DFT results

BaPBr [Cc] was studied in WC (remark: doubtful: the gap is so narrow that the bands may be inverted), where its electron effective mass equals 0.26 electron masses.
anti-K2NiF4-type Ca$_4$As$_2$O was studied in DFT-PBEsol, where its electron effective mass equals 0.26 electron masses.
Pb4TeSSe2 [P4mm, No. 99] (superlattice period 1 + 1) was studied in revPBE, where its electron effective mass equals 0.73 electron masses.
Within r2SCAN+D3(BJ), SbAsS$_2$I$_2$ [P2$_1$/m] (SL with (m, n) = (4, 4)) is found to have an electron effective mass of 0.33 electron masses.
Within DFT-r2SCAN, SiGeN$_2$O [Cm] (SL with (m, n) = (1, 1)) is found to have an electron effective mass of 0.45 electron masses.
YBiSc2O6 [P-3m1] (1 + 1 superlattice) was studied in DFT-PBE, where its electron effective mass equals 0.48 electron masses.
PdBrCl [P2/c] (SL with (m, n) = (2, 2)) was studied in DFT (LDA) (remark: doubtful: the gap is so narrow that the bands may be inverted), where its electron effective mass equals 0.63 electron masses.
HfZrSn2O8 [C222] was studied in DFT-PBEsol, where its electron effective mass equals 0.46 electron masses.
PbBr$_2$ [P4$_2$/mnm] was studied in DFT-PBE (remark: doubtful), where its electron effective mass equals 0.33 electron masses.
YAlN$_2$ [P3m1] was studied in DFT-PBEsol, where its electron effective mass equals 0.25 electron masses.
Within DFT (LDA), WMoS2TeSe [P3m1] (1 + 1 superlattice) is found to have an electron effective mass of 0.52 electron masses.
BaSrZr$_2$O$_6$ [P4/mmm] was studied in DFT-PBEsol, where its electron effective mass equals 0.49 electron masses.
Within SCAN, BaPbHfSnO$_6$ [P4mm] (SL with (m, n) = (1, 1)) is found to have an electron effective mass of 0.42 electron masses.
Within DFT-PBEsol, KLaHf$_2$O$_6$ [Pmm2] is found to have an electron effective mass of 0.63 electron masses.
Within DFT-PBE, CsSnClBr$_2$ [P4/mmm] is found to have an electron effective mass of 0.14 electron masses.
cubic SrTiO$_3$ [Pm$\bar{3}$m] was studied in DFT-PBE, where its electron effective mass equals 0.56 electron masses. As measured, it has an electron mass of 1.8 mₑ (roughly, a density-of-states mass, at light doping, below 9 K, from the electronic specific heat, on Nb-doped single crystals).